DFT results

Compound, Symmetry, System, experiment, Method, Remark, Result
AlGaPAs, No. 156, "In(Ga) defect (next to 3 As and 1 P), 1 in 8", -, LDA, -, calculated widest gap near the Fermi level 0.990 eV; calculated gap between filled and empty levels 0.990 eV
Sc3AlN4, Pm-3m, -, -, HSE03, doubtful: it includes the strain energy of another functional's geometry, energy of mixing from ScN and AlN in the Fm-3m structure 138.3 meV/atom
TiCuAl2, Imm2, "(100) surface, 6.8 Å film", -, PBE, -, density of states within about 0.2 eV of the Fermi level 0.975 states/eV per atom
FeMnV2 (110), No. 123, 4.0 Å film, -, LDA, doubtful, work function 4.53 eV
TaScPb2O6, No. 38, "Ta(Pb) (q = 0) defect, 30-atom cell, from the pure elements", -, optB88-vdW, doubtful, defect formation energy 1.37 eV
PtSnSe4, No. 10, -, -, PBE+D3(BJ), -, calculated band gap 0.00 eV
GeSe2, No. 122, "V(Ge) (q = 0) defect, 24-atom cell", undoped GeSe2 (P21/c): band gap = 2.74 eV (at an unstated temperature), HSE06@PBE, -, calculated widest gap near the Fermi level 2.083 eV; calculated gap between filled and empty levels 2.083 eV
AlBN2 (010), No. 8, 4.1 Å film, -, PBE, -, surface energy 1.90 J/m2